ordered InAl₀.₅Ga₀.₅O₃ [R3], +2.4% (0001) biaxial strain by DFT-PBE -> theoretical band gap 1.82 eV
antimony pentoxide [Cmcm] by rev-vdW-DF2 (remark: doubtful: the gap is so narrow that the bands may be crossed or inverted) -> theoretical smallest direct gap 0.182 eV
Re2SeMoO12 [P4mm] by DFT-PBEsol -> volume 14.2 Å³/atom
HfTi3O8 [Cm] by DFT-PBEsol -> theoretical band gap 2.01 eV
ordered YSc₂.₅Ga₀.₅N₄ [P4/mmm] by DFT-PBEsol -> bulk modulus 196 GPa
Ag₂CuSn [P3m1] by DFT-PBEsol -> density of states within about 0.2 eV of the Fermi level 0.346 states/eV per atom
LaLuO3 [P3m1] by DFT-PBEsol -> theoretical smallest direct gap 4.287 eV; vs measured: LaLuO3 (perovskite, Pnma): optical gap = 5.6 eV
lithium fluoride by PBE0@PBE -> theoretical band gap 12.47 eV; vs measured: band gap = 14.2 eV
C₃Pb₃Si₂ [P3m1], fixed Ge₃Si₂C₃ cell by DFT-PBE -> density of states within about 0.2 eV of the Fermi level 0.159 states/eV per atom
WMoS2Te2 [P3m1] by DFT (LDA) (remark: doubtful: the gap is so narrow that the bands may be crossed or inverted) -> theoretical smallest direct gap 1.301 eV
Bi₂CoNiO₆ [P4mm], uniaxially strained by -2% along [001] by DFT (LDA) -> net magnetic moment 0.00 μB/atom
FeNi₆Os [C2/m], -1.5% (001) biaxial strain by DFT-PBE -> lattice constant a 7.928 Å, lattice constant b 3.500 Å, lattice constant c 7.213 Å, density 11.06 g/cm³, mean distance to the nearest neighbour 2.492 Å, shortest distance from Os to its first shell of neighbours 2.498 Å
HfO₈SiZr₂ [Amm2] by DFT-PBEsol (remark: doubtful) -> hole mass (harmonic mean over directions) 2.313 m_e
AgCo₂Ni [P3m1], +1% strain along [0001], no Poisson relaxation by EAM (force field) -> energy relative to the unstrained cell 0.928 meV/atom, uniaxial stress, positive in tension 2.296 GPa
Si₄TiV₂W [Pmm2], -2.25% (100) biaxial strain by DFT-PBEsol -> density of states within about 0.2 eV of the Fermi level 0.492 states/eV per atom, energy relative to the unstrained cell 9.318 meV/atom, mean in-plane stress, positive in tension -4.545 GPa
CuSnAl4O8 [C2/m] by DFT-PBEsol -> volume 10.3 Å³/atom
Ni₉PtRu₂ [P4/mmm] by DFT-r2SCAN -> theoretical band gap 0.00 eV
Bi₅S₆Sb [P3m1] by r2SCAN+rVV10 -> density of states within about 0.4 eV of the Fermi level 0.131 states/eV per atom
As₂B₃N [Imm2] by DFT-r2SCAN -> hole mass (harmonic mean over directions) 0.237 m_e
MoNbS₄ [P3̄m1], +1.6% (0001) biaxial strain by r2SCAN+rVV10 (remark: doubtful: the average over energy may be far from the value at the Fermi level itself, and can even change the other way) -> density of states within about 0.4 eV of the Fermi level 0.347 states/eV per atom
Ba₂O₈Si₂V [P4bm] by PBE+U -> lattice constant a 8.592 Å, lattice constant c 5.302 Å; vs measured: a = 8.483, c = 5.25 Å (diffraction)
SnGeSi2O8 [Imm2], +0.5% uniaxial strain along [010] by rigid-ion Morse (force field) -> volume 9.6 Å³/atom
PbSb₂Te₄, nanosheet by DFT-r2SCAN -> electron affinity 4.28 eV
anti-Ruddlesden-Popper Ca₄OP₂, +2.25% (110) biaxial strain by DFT (LDA) -> theoretical band gap 1.14 eV
CoNi4Si10 [I4/mmm], -3% uniaxial strain along [100], other dimensions held by GFN1-xTB (tight binding) -> energy relative to the unstrained cell 7.113 meV/atom, uniaxial stress, positive in tension -5.274 GPa
ordered Cd₀.₇₅Zn₀.₂₅S₀.₂₅Se₀.₇₅ [R3m] by DFT-PBE -> shear modulus (Hill average) 17.97 GPa, Young's modulus (Hill average) 48.11 GPa, elastic constant C11 78.77 GPa, elastic constant C12 38.13 GPa, elastic constant C13 32.26 GPa
Co₂CrGa Heusler alloy by DFT (LDA) -> net magnetic moment 0.75 μB/atom; vs measured: saturation moment per atom = 0.752 μB (at 4.2 or 5 K)
Mg3ZnO4 [R-3m] by PBE+D3(BJ) -> volume 9.4 Å³/atom
CuKO₃V [C2/c] by DFT-r2SCAN -> largest spin moment on one atom 1.030 μB
ordered Ta₀.₂₅Nb₀.₇₅O₂ [Cmmm] by MACE-MPA-0 (machine-learned potential) -> volume 12.2 Å³/atom
ordered Ta₀.₅Nb₀.₅C [R3̄m] by WC (remark: doubtful: it includes the strain energy of another functional's geometry) -> energy relative to the P3m1 order -1.814 meV/atom
BInP₂ [P4̄m2], +3% (001) biaxial strain by DFT-HSE06 -> theoretical band gap 1.15 eV